β-GaO(OH) was studied in DFT (r2SCAN), where its ΔHf equals -1.70 eV/atom. Experimentally, GaO(OH) (Pnma) has a formation enthalpy of -705.1 kJ/mol (powder, from solubility measurements and heat-capacity entropy). Within hybrid DFT (HSE06), Ba6YMn(BO3)6 (space group P-1) (temperature: 300) (remark: without scattering by spins) is found to have a maximum directional lattice thermal conductivity κ_lat at T = 300 K (BTE with HSE06 force constants) of 2.09 W m-1 K-1, an average isotopically pure lattice thermal conductivity at 300 K (BTE, HSE06) of 1.89 W m-1 K-1, a lattice thermal conductivity κa at 300 K (Boltzmann transport, HSE06 hybrid functional) of 1.85 W m-1 K-1, a BTE-calculated LTC along the b axis at 300 K using HSE06 of 1.84 W m-1 K-1 and a κL along c at 300 K (HSE06, phonon BTE) of 1.78 W m-1 K-1. Within DFT (r2SCAN), the Cs-Au-Sn compound Cs4Au7Sn2 (space group R-3m) is found to have a magnetic moment per atom of 0.00 μ_B/atom. the Zn4O3S (110) surface (space group I-42m) was studied in DFT (r2SCAN), where its E_surf equals 0.83 J m-2. Within hybrid DFT (HSE06), Mg2Si5N8 (space group Cc) is found to have a magnetic moment per atom of 0.00 μ_B/atom. The (111) face of niobium nickel germanide Nb4NiGe (space group I422) (without spin polarization) was studied in DFT (r2SCAN), where its E_surf equals 2.47 J m-2. Within strained cells' levels (r2SCAN, without spin-orbit coupling), InS (space group P63/mmc) is found to have a deformation potential Ξ of the conduction band of 3.5 eV. BeCdSi2As4 (space group I-4) was studied in AMSET without the carriers' screening of phonons (r2SCAN's bands fitted to HSE06's, with spin-orbit coupling), where its polar optical phonon (POP) fraction of intrinsic hole scattering at 600 K equals 88 %, its AMSET peak σS² along the most favorable axis divided by σS² along the least favorable axis at equal p-type doping and 600 K equals 1.1, its AMSET best-axis power factor S²σ at optimal hole doping at 600 K equals 35.1 μW/(cm K²), its hole conductivity σp from AMSET (10¹⁹ holes/cm³, 600 K) equals 109 S/cm and its AMSET carrier mobility at a p-type doping level of 10¹⁹ cm⁻³ and T = 600 K equals 68 cm²/Vs. Within HSE06+D3, chalcopyrite-ordered Ga2SbAs is found to have a static k value of 13.5. Within r2SCAN+rVV10, the Tl2SnTeSe4 (110) surface (space group I4/mcm) (remark: may be polar) is found to have an E_surf of 0.46 J m-2. the Ta-Ru compound Ta4Ru (space group R-3m) was studied in DFT (r2SCAN), where its ΔHf equals -0.23 eV/atom. the nickel tin selenide Ni5SnSe2 (space group I4/mmm) was studied in Meep, on r2SCAN, where its WGP ER (λ = 193 nm) equals 20.8 dB and its optical transmission through the wire-grid polarizer (WGP) at 193 nm equals 27 %. cubic perovskite SrNbO3 (space group Pm-3m) was studied in G₀W₀@r2SCAN, where its Fermi-level band narrowing in r2SCAN-based single-shot GW equals 9 %, its occupied band width W_occ (G0W0 starting from r²SCAN) equals 1.06 eV and its Fermi-level renormalisation factor Z from single-shot GW on r²SCAN equals 0.634. The (10-10) face of Nd-Ru-Al compound Nd2RuAl3 (space group P63/mmc) was studied in r2SCAN+rVV10, where its E_surf equals 1.40 J m-2. the barium titanium oxide BaTi2O5 (space group Cmcm) was studied in DFT (r2SCAN), where its ρ_calc equals 5.06 g/cm^3, its formation energy with respect to competing phases equals 137 meV per atom and its cohesive energy per atom equals 6.46 eV/atom. Experiment gives BaTi2O5 (monoclinic, C2) a density of 5.2 g/cm³ (single crystal). the cobalt scandium telluride CoScTe (space group F-43m) was studied in DFT (r2SCAN), where its ρ_calc equals 7.05 g/cm^3, its formation energy with respect to competing phases equals 148 meV per atom and its cohesive energy per atom equals 4.45 eV/atom. Within DFT (r2SCAN), the (510) face of copper cadmium indium selenide Cu2CdIn2Se5 (space group C2221) is found to have an E_surf of 0.46 J m-2. Within r2SCAN+rVV10, AlB2-type HfB2 is found to have a volume of 9.8 Å^3/atom. When HfB2 (P6/mmm) is measured, the volume is 9.90 Å³/atom (diffraction). Within DFT (r2SCAN), the (11-20) face of iron cobalt silicide Fe3Co4Si (space group R-3m) is found to have a work function of 4.87 eV. CeTe2I2 (space group C2/m) was studied in r2SCAN+rVV10, where its bulk modulus equals 9 GPa. Within GW (G₀W₀@r2SCAN), rutile GeO2 (start: r²SCAN) is found to have a computed energy band gap of 4.61 eV. In experiments on it, the band gap is 4.68 eV (rutile). the Y-Sn compound Y5Sn3 (space group P63/mcm) was studied in DFT (r2SCAN), where its bulk modulus equals 66 GPa. Within an optimally tuned hybrid (PBE-based, with a spin-orbit correction), SrGeTeO6 (space group P312) is found to have an excess of the minimum direct energy gap over Eg as predicted by the optimally tuned hybrid of 0.17 eV. Within G₀W₀@r2SCAN, the rhenium aluminum silicide Re2AlSi3 (space group P4mm) is found to have an excited-electron lifetime at 2 eV from one-shot GW of 7.4 fs, a mean free path for inelastic scattering of 2 eV electrons at the G0W0 level of 3.4 nm, a mean free path for inelastic scattering of 5 eV electrons at the G0W0 level of 1.93 nm, a G0W0 quasiparticle lifetime of holes 2 eV below the Fermi level of 22.7 fs and a hole IMFP at 2 eV (G0W0) of 6.9 nm.